| compound | space group | case | experiment | functional | remark | result |
|---|---|---|---|---|---|---|
| CsSrFe4As4 | No. 12 | - | - | SevenNet-l3i5 (machine-learned potential) | - | ΔH_f -0.39 eV atom⁻¹ |
| ScGaGeSiO7 | No. 1 | -3% biaxial strain in the (001) plane | - | LDA | - | harmonic mean of the directional hole effective masses 1.485 m_e |
| hematite (Fe2O3) | - | - | - | PBE | doubtful: the gap is so narrow that the bands may be inverted | harmonic mean of the directional hole effective masses 0.942 m_e |
| Ca3Cu2O4Cl2 | No. 139 | +1% biaxial strain in the (001) plane | - | MACE-MPA-0 (machine-learned potential) | - | energy relative to the unstrained structure 2.181 meV/atom; direction-averaged in-plane stress σ_ip (positive for tension) 2.305 GPa |
| Al5P4As | No. 82 | - | - | PET-OMat-S+D3(BJ) (machine-learned potential) | - | polycrystalline shear modulus in the Voigt-Reuss-Hill approximation 45.28 GPa; E_Hill 115.3 GPa; elastic stiffness constant C11 135.8 GPa; elastic stiffness constant C12 54.13 GPa; elastic stiffness constant C13 64.75 GPa; elastic stiffness constant C33 125.5 GPa |
| W3ReS8 | No. 25 | +2.4% uniaxial strain along [001] | - | GFN1-xTB (tight binding) | doubtful: it relaxed to a cell whose proportions differ from the given one's by over 8% | DOS near E_F (about ±0.4 eV) 0.215 states/eV per atom; energy relative to the unstrained structure 3.916 meV/atom; σ (uniaxial, tension positive) 3.024 GPa |
| wurtzite BP | No. 186 | - | BP (F-43m): volume 11.77 Å³/atom (diffraction) | LAK | - | average volume per atom 11.8 Å3/atom |
| YBiCr2O6 | No. 146 | - | - | rVV10+U | - | net spin moment 0.60 μB/atom |
| SiO2 | C2221 | - | SiO2 (amorphous, fused silica): bulk modulus 36.6 GPa | PBE | - | bulk modulus B_0 20 GPa |
| Na2Mg2CSe | No. 25 | - | - | r²SCAN | doubtful: it includes the strain energy of another functional's geometry | ΔH_f -0.17 eV atom⁻¹ |
| AgInFe4O8 | No. 216 | - | - | rSCAN | not the ground state; doubtful | maximum atom-resolved spin moment 4.113 Bohr magnetons |
| ZrTiO4 | No. 65 | - | ZrTiO4 (orthorhombic, Pbcn): density 5.15 g/cm³ (theoretical density from unit cell) | PBE | - | a-axis length 6.704 angstrom; b-axis length 6.776 angstrom; lattice parameter c 3.130 angstrom; ρ_calc 4.744 g/cc; mean distance to the closest neighbouring atom 2.005 angstrom; smallest first-neighbour distance of oxygen 1.976 angstrom |
| Hf2ZrTiSi4 | No. 6 | -1.5% biaxial strain in the (100) plane | - | PBEsol | - | largest Hf–ligand distance in the first coordination shell 2.895 angstrom; out-of-plane strain normal to (100) 0.805 % |
| GeSi3 | No. 5 | -3% biaxial strain in the (001) plane | - | PBE | - | average volume per atom 21.5 Å3/atom |
| GaScN2 | No. 156 | - | - | GW (G0W0 from PBE) | - | calculated band gap 3.10 eV |
| MoTe2 | - | 2D sheet | - | PBE | - | a-axis length 3.470 angstrom; b-axis length 6.364 angstrom; mean distance to the closest neighbouring atom 2.747 angstrom; separation of the outermost nuclei along the surface normal 4.139 angstrom; smallest first-neighbour distance of molybdenum 2.706 angstrom; largest Mo–ligand distance in the first coordination shell 2.887 angstrom |
| HfSnSSe3 | No. 156 | at 4.5 GPa | - | B3LYP | - | calculated band gap 1.02 eV |
| Pb2ZrTiO6 | No. 38 | - | - | PBE | - | average volume per atom 14.2 Å3/atom |
| TiWNi4 | No. 12 | +1% biaxial strain in the (010) plane | - | PBE | - | a-axis length 8.647 angstrom; b-axis length 2.718 angstrom; lattice parameter c 6.990 angstrom; ρ_calc 10.31 g/cc; mean distance to the closest neighbouring atom 2.567 angstrom; smallest first-neighbour distance of tungsten 2.586 angstrom |
| KFeSe2 | C2/c | +1% biaxial strain in the (001) plane | unstrained KFeSe2 (C2/c): ordered moment 3 μB (for Fe, moment perpendicular to chain) | PBEsol | - | maximum atom-resolved spin moment 2.636 Bohr magnetons; energy relative to the unstrained structure 0.604 meV/atom; direction-averaged in-plane stress σ_ip (positive for tension) 0.369 GPa |
| HgCdS2 | No. 186 | - | - | PW91 | - | calculated band gap 0.20 eV |
| Ba3ZrRu2O9 | No. 194 | -3.6% biaxial strain in the (0001) plane | - | PET-OMAD-S (machine-learned potential) | - | energy relative to the unstrained structure 29.39 meV/atom; direction-averaged in-plane stress σ_ip (positive for tension) -10.13 GPa |
| RuWO5 | P4/mmm | - | - | vdW-DF-C09 | doubtful: it includes the strain energy of another functional's geometry | ΔH_f -1.49 eV atom⁻¹ |
| Bi2Te3 | - | 2D sheet, +2.25% biaxial strain in its plane | - | HSE06+D4 | - | electron affinity 4.73 eV |
| Ga5P3Sb2 | R3m | - | - | PBEsol | - | ΔH_f -0.21 eV atom⁻¹ |
| ScInN2 | No. 12 | - | - | LDA | - | a-axis length 10.62 angstrom; b-axis length 3.211 angstrom; lattice parameter c 5.525 angstrom; ρ_calc 6.708 g/cc; mean distance to the closest neighbouring atom 2.236 angstrom; angle between the a and c axes of the conventional cell 99.17 deg |
| Ga2TeSe | R3m | - | GaTe0.5Se0.5 (alloy, monoclinic, C2/m): band gap 1.8 eV (nanostructure, photoluminescence) | HSE06@PBE | - | calculated band gap 0.73 eV |
| Ag2PbGeS4 | No. 82 | - | - | PBEsol | - | a-axis length 5.704 angstrom; lattice parameter c 11.96 angstrom; ρ_calc 5.323 g/cc; mean distance to the closest neighbouring atom 2.387 angstrom |
| Mo2Se3Te | No. 25 | - | - | PBE+D3(BJ) | - | average volume per atom 20.9 Å3/atom |
| VCuCl2F | No. 12 | at 1.5 GPa | - | HSE06 | - | calculated band gap 2.98 eV |
| Sn2Ge3C7 | No. 156 | - | - | SevenNet-0 (machine-learned potential) | doubtful: it relaxed to a cell whose proportions differ from the given one's by over 8%; without LO-TO splitting | highest-frequency Γ mode without LO–TO splitting 1516 cm⁻¹ |
| rock salt SnSe | - | +1.5% biaxial strain in the (001) plane | unstrained SnSe (orthorhombic (GeS-type, Pnma)): band gap 0.89 eV (single crystal, 300 K, optical absorption) | revPBE | - | calculated band gap 0.00 eV |